With r2SCAN, we obtain for BaCrMn3As3 (Cmme, #67) a total magnetic moment per atom of 0.0 μ_B/atom.
Calculations on Ag2Be3Te4 (P-4m2, #115) with r2SCAN yield a total magnetic moment per atom of 0.0 μ_B/atom.
With PBE, we obtain for Y3MgH4 (P-3m1, #164) a total magnetic moment per atom of 0.0 μ_B/atom.
Experimentally, FePd (alloy, Fm-3m) has a saturation moment per atom of 1.685 μB (magnetic induction). Calculations on L10 FePd (P4/mmm) with r2SCAN yield a total magnetic moment per atom of 1.7 μ_B/atom.
Calculations on Y5Cd4 (I4/mmm) with r2SCAN (remark: the magnetic order is undecided) yield a total magnetic moment per atom of 0.0 μ_B/atom.
With r2SCAN, we obtain for KTlO2 (R-3m, #166) a total magnetic moment per atom of 0.0 μ_B/atom.
In the lab, Fe2O3 (maghemite) shows a saturation moment per atom of 0.472 μB (powder). With r²SCAN+U, we obtain for Fe2O3 (P-31c, #163) a total magnetic moment per atom of 0.0 μ_B/atom.
With r2SCAN, we obtain for TaNiOs2 (Cmcm) a total magnetic moment per atom of 0.0 μ_B/atom.
With r²SCAN+rVV10, we obtain for (CH6N3)(BF4) (R3m, #160) a total magnetic moment per atom of 0.0 μ_B/atom.
Calculations on monoclinic Fe(SO4)(OH) (C2/c) with PBE yield a total magnetic moment per atom of 0.0 μ_B/atom.
Calculations on TiSnO3 (R-3, #148) with PBE yield a total magnetic moment per atom of 0.0 μ_B/atom.
With PBE, we obtain for Cs3TlIn2 (C2/m) a total magnetic moment per atom of 0.0 μ_B/atom.
Calculations on LiCrSe2 (P63/mmc) with r2SCAN yield a total magnetic moment per atom of 0.0 μ_B/atom.
Calculations on Rb2MnCl6 (P-3m1, #164) with PBE yield a total magnetic moment per atom of 0.0 μ_B/atom.
Calculations on LiNb3N4 (Pnnm, #58) with r2SCAN yield a total magnetic moment per atom of 0.0 μ_B/atom.
Calculations on Ra2HgBi2 (Cmc21) with r²SCAN+rVV10 yield a total magnetic moment per atom of 0.0 μ_B/atom.
Calculations on Nb5Al4C5N4 (R3m) with r2SCAN yield a total magnetic moment per atom of 0.0 μ_B/atom.
Calculations on Tl2La2Ti3O10 (C2/m) with r2SCAN yield a total magnetic moment per atom of 0.0 μ_B/atom.
With PBE, we obtain for SrSiN2 (P21/c) a total magnetic moment per atom of 0.0 μ_B/atom.
With r2SCAN, we obtain for MnVO4·H2O (C2/c, #15) a total magnetic moment per atom of 0.0 μ_B/atom.
With r²SCAN+rVV10, we obtain for Eu2BS3Br (P21/m) a total magnetic moment per atom of 2.0 μ_B/atom.
Calculations on ScCo2Ge (Fm-3m, #225) with r2SCAN yield a total magnetic moment per atom of 0.0 μ_B/atom.
Calculations on Ni5ZnB4 (C2/m, #12) with PBE yield a total magnetic moment per atom of 0.0 μ_B/atom.
Calculations on GdIBr (P-3m1, #164) with r²SCAN+rVV10 yield a total magnetic moment per atom of 0.0 μ_B/atom.